Compound, Symmetry, System, Method, Remark, Result, measured
Ta₂VMoGa₂, "P4̄m2, tetragonal", -, HSE06, -, enthalpy of formation -0.29 eV per atom, -
chalcopyrite ZnSiP₂, -, -, PBEsol, -, calculated electronic band gap 1.16 eV, band gap 2.07 eV (experimental pseudodirect gap quoted from Landolt-Börnstein)
HfPbO₄, "Pmmm, orthorhombic", -, r2SCAN, -, D_calc 9.415 g/cc; mean nearest-neighbour distance 2.099 Å; unit-cell parameter a 3.287 Å; lattice parameter b 6.937 Å; lattice constant c 6.956 Å; average distance from the Pb site to its 6 nearest neighbors 2.148 Å, -
Ni2PtMn, P4/mmm, -, HSE06, -, transverse sound velocity vt of the polycrystalline aggregate 2.420 km/s; elastic Debye temperature θD 339.6 K, -
CdScInO₄, "Imma, orthorhombic", -, PBEsol, -, average electron effective mass 0.27 m0, -
Mg4STe3, R3m, -, BLYP, doubtful: it includes the strain energy of another functional's geometry, enthalpy of formation -1.15 eV per atom, -
BaCdBiF, "P4/nmm, tetragonal", -, r2SCAN, -, calculated direct band gap 0.485 eV, -
ZrMoS₄, "Pm, monoclinic", "biaxial ε∥ = +1.5%, (001) plane", r2SCAN+D3(BJ), -, DOS within ~0.2 eV of EF 0.597 states/eV per atom; E_strain 6.102 meV per atom; ⟨σ∥⟩ (tension positive) 3.158 GPa, -